DFT results

Within GGA-PBE, Ni4N (Pm-3m, #221) (+1% biaxial strain in the (110) plane, other dimensions held) is found to have a near-Fermi-level density of states (DOS, window half-width ≈ 0.2 eV) of 1.609 states/eV per atom, a spin polarisation near the Fermi level of -63.94 %, a largest local magnetic moment (spin contribution) of 0.723 μB, an elastic strain energy of 2.748 meV atom⁻¹ and an average of the two in-plane principal stresses (tension taken as positive) of 4.080 GPa.
Within SevenNet-l3i5 (machine-learned potential), TiAl3O6 (R3, #146) is found to have a bulk modulus B of 223 GPa.
Co4NiSi10 (C2/m) (+1.6% uniaxial strain along [001], other dimensions held) was studied in optB88-vdW, where its calculated band-gap energy equals 0.0 eV.
AlP2N3 (P3m1, #156) was studied in LDA, where its near-Fermi-level density of states (DOS, window half-width ≈ 0.4 eV) equals 0.132 states/eV per atom.
Within HSEsol, Sc2GeSb2Te7 (P-3m1, #164) is found to have a calculated minimum direct band gap of 0.760 eV.
Within LDA, ordered Ba0.5Ca0.5SnO3 (P4/mmm, #123) (remark: doubtful) is found to have a m_h* (harmonic average over directions) of 0.978 m0.
Within PET-OMAD-S+D3(BJ) (machine-learned potential), ordered AlSe0.5S0.5 (P3m1, #156) (+3% biaxial strain in the (0001) plane) is found to have a V/N of 23 Å³ per atom.
SbNbCSn (P3m1) (at 0.5 GPa) was studied in GGA-PBE, where its V/N equals 21 Å³ per atom.
Co2GeSi (P21) (+1.5% uniaxial strain along [100]) was studied in r²SCAN, where its elastic strain energy equals 1.876 meV atom⁻¹ and its uniaxial stress (tension positive) equals 3.517 GPa.
Within GW (G0W0@PBE), wurtzite MgO (P63mc) is found to have a calculated band-gap energy of 5.7 eV. Experimentally, MgO (magnesia, Fm-3m) has a band gap of 7.8 eV.
Within LDA, CoAs6Te2 (P-62m, #189) is found to have a lowest ω_opt(Γ) (< 0 if imaginary) of -80.11 cm^-1.
Within GGA-PBEsol, Mn9InGa2 (P-62m) (+2% biaxial strain in the (0001) plane, other dimensions held) (remark: doubtful) is found to have a near-Fermi-level density of states (DOS, window half-width ≈ 0.4 eV) of 1.207 states/eV per atom, a spin polarisation near the Fermi level of -11.94 %, a largest local magnetic moment (spin contribution) of 1.245 μB, an elastic strain energy of 12.34 meV atom⁻¹ and an average of the two in-plane principal stresses (tension taken as positive) of 8.048 GPa.
Within r²SCAN, InF3 (R-3c, #167) (at 5 GPa) is found to have an a of 4.931 Å, a unit-cell edge length c of 14.75 Å, a calculated density of 5.513 g/cm³, a mean distance to the closest neighbouring atom of 2.067 Å, a shortest bond length from F to its first coordination sphere of 2.067 Å and a first-shell F bond distance (max.) of 2.067 Å. In the lab, InF3 (R-3c) at ambient pressure shows a = 5.41, c = 14.377 Å (diffraction). In the lab, InF3 (hexagonal, R-3c) at ambient pressure shows a density of 4.39 g/cm³ (298 K).
Within GGA-PBE, Ti2Rh3Co3 (P-4m2, #115) (+1% biaxial strain in the (001) plane) is found to have a near-Fermi-level density of states (DOS, window half-width ≈ 0.2 eV) of 1.220 states/eV per atom, a spin polarisation near the Fermi level of -23.08 %, a largest local magnetic moment (spin contribution) of 0.872 μB, an elastic strain energy of 1.818 meV atom⁻¹ and an average of the two in-plane principal stresses (tension taken as positive) of 2.428 GPa.
MoB2 (P63/mmc, #194) was studied in PET-MAD-S 1.6 (machine-learned potential), where its V/N equals 9 Å³ per atom. Experiment gives MoB2 (P6/mmm) a volume of 8.27 Å³/atom (diffraction).
Within GGA-PBEsol, a sheet of InSe (+4% uniaxial strain along a shortest lattice vector) is found to have an electron affinity of 4.0 eV.
ordered Zr0.5Ti0.5V2Si6 (P2, #3) was studied in PET-MAD-S 1.6 (machine-learned potential), where its V/N equals 13 Å³ per atom.
Au5HI4 (I4/mmm, #139) was studied in PET-OMAD-S+D3(BJ) (machine-learned potential), where its lowest ω_opt(Γ) (< 0 if imaginary) equals -633.0 cm^-1.
Within PBE0, Au2ClI (P3m1) is found to have a calculated band-gap energy of 0.4 eV.
osbornite (TiN) (+0.75% uniaxial strain along [110]) was studied in GGA-PBE, where its near-Fermi-level density of states (DOS, window half-width ≈ 0.2 eV) equals 0.428 states/eV per atom, its mean carrier speed at the Fermi energy equals 6.963 10⁵ m/s, its elastic strain energy equals 0.625 meV atom⁻¹ and its uniaxial stress (tension positive) equals 3.287 GPa.
ordered Cd0.75Hg0.25Se0.5Te0.5 (Pmm2, #25) (-1% biaxial strain in the (001) plane) was studied in MACE-MPA-0 (machine-learned potential), where its V/N equals 33 Å³ per atom.
Within GGA-PBE, BaCaSb4 (Pm) (+1.6% biaxial strain in the (001) plane) is found to have an a of 4.939 Å, a unit-cell edge length b of 4.443 Å, a unit-cell edge length c of 9.361 Å, a calculated density of 5.518 g/cm³, a mean distance to the closest neighbouring atom of 3.127 Å and a shortest bond length from Ca to its first coordination sphere of 3.326 Å.
Within GGA-PBEsol, MgNi3O4 (R-3m, #166) (at 1.5 GPa) is found to have a net spin moment of 0.0 Bohr magnetons per atom.
LuNi5 (P6/mmm, #191) (+1.2% biaxial strain in the (11-20) plane) was studied in GGA-PBEsol, where its ε_⊥ (normal to the (11-20) plane) equals -0.949 %.